With the study of doping limits (r²SCAN, against HSE06's band edges), we obtain for ZnAl$_{2}$SnP$_{4}$ (space group I$\bar{4}$2m, tetragonal) a p-type pinning level E$_{pin}$ − E$_{VBM}$ of 0.53 eV, an n-type pinning energy below the CBM of 0.49 eV and a doping limit (lesser of n-type and p-type) of 0.49 eV.

Calculations on the (21$\bar{3}$0) surface plane of YZrOs$_{4}$ (space group P6$_{3}$mc, hexagonal) with r²SCAN yield an electron work function of 3.91 eV.

Calculations on KLa$_{2}$AuO$_{4}$ (space group P$\bar{3}$m1, trigonal) with HSE yield a calculated minimum direct energy gap of 4.08 eV and a calculated energy gap including spin-orbit interaction of 3.72 eV.

With r²SCAN+rVV10, we obtain for GeSiS$_{3}$ (space group P2$_{1}$, monoclinic) a formation enthalpy of -0.52 eV atom⁻¹.

With r²SCAN+rVV10, we obtain for Be$_{2}$CdGe$_{5}$As$_{2}$Te$_{2}$ (space group P$\bar{4}$m2, tetragonal) a modulus of rigidity of 39 GPa and an E of 98 GPa.

Calculations on K$_{5}$Pd$_{7}$Sc$_{5}$Te$_{19}$ (space group Pm, monoclinic) with r²SCAN+rVV10 yield a density ρ of 5.80 g/cm^3, a decomposition energy ΔE$_{d}$ (compound minus competing phases) of 36 meV atom⁻¹, a cohesive energy of 3.85 eV atom⁻¹ and a total DOS at the Fermi energy of 0.29 per eV per atom.

Calculations on GdGeBO5 (space group P21/c) with an estimate of Ce³⁺'s light (r²SCAN+U ΔSCF and a learned potential's force constants) yield an estimated Stokes shift of the Ce³⁺ emission of 0.23 eV and a predicted full width at half maximum of each of the two Ce³⁺ emission sub-bands at 300 K of 196 meV.

Calculations on Gd$_{2}$V$_{2}$O$_{2}$Se$_{3}$ (space group P3m1, trigonal) with HSE yield a calculated bandgap of 2.56 eV.

Calculations on Tm$_{5}$In$_{3}$ (space group P6$_{3}$/mcm, hexagonal) with r²SCAN yield a V/N of 27.6 Å³ per atom.

With r²SCAN, we obtain for LaSc$_{2}$O$_{4}$ (space group Cmcm, orthorhombic) a density ρ of 5.46 g/cm^3, a decomposition energy ΔE$_{d}$ (compound minus competing phases) of 71 meV atom⁻¹, a cohesive energy of 6.93 eV atom⁻¹ and a total DOS at the Fermi energy of 0.20 per eV per atom.

Calculations on fluorite-type MgF2 (space group Fm-3m) with r²SCAN yield a magnetic moment per atom of 0.00 Bohr magnetons per atom.

With r²SCAN, we obtain for MnCo (space group P4mm) a magnetic moment per atom of 0.26 Bohr magnetons per atom.